Calculated properties

Task: estimate the DFT (r2SCAN) result for Ba3Pt3Zn2 [Cmcm].
Answer: volume per atom 27 Å^3/atom

Q: What does DFT (r2SCAN) give for tetragonal In₅RhNd [No. 123]?
A: The volume per atom is 23 Å^3/atom.

Q: What does DFT (r2SCAN) give for rhombohedral SnCuRu₂Sc₄ [No. 166]?
A: The volume per atom is 18 Å^3/atom.

Q: What does r2SCAN+U give for tetragonal CuBa₂TeO₆ [No. 139]?
A: The volume per atom is 14 Å^3/atom.
When CuBa2TeO6 (I4/m) is measured, the volume is 13.50 Å³/atom (diffraction).

Q: What does r2SCAN+rVV10 give for C6H4N2S2 [P21/c]?
A: The volume per atom is 12 Å^3/atom.
Experimentally, it has a volume of 12.59 Å³/atom (293 K, diffraction).

Q: What does r2SCAN+U give for trigonal UMgTlCl₆ [No. 163]?
A: The volume per atom is 32 Å^3/atom.

Task: estimate the r2SCAN+U result for rhombohedral Cr₃ZnNa₄O₈ [No. 166].
Answer: volume per atom 10 Å^3/atom

Q: What does DFT (r2SCAN) give for monoclinic NpPS [No. 8]?
A: The volume per atom is 21 Å^3/atom.

Q: What does DFT (r2SCAN) give for monoclinic IrSr₈Ba₂ [No. 12]?
A: The volume per atom is 55 Å^3/atom.

Q: What does DFT (r2SCAN) give for Mg2In3Ga [Pmm2]?
A: The volume per atom is 23 Å^3/atom.

Task: estimate the DFT (r2SCAN) result for orthorhombic Al₅IrRhLa [No. 44].
Answer: volume per atom 18 Å^3/atom

Q: What does DFT (r2SCAN) give for monoclinic Pt₈PdRu₂ [No. 12]?
A: The volume per atom is 15 Å^3/atom.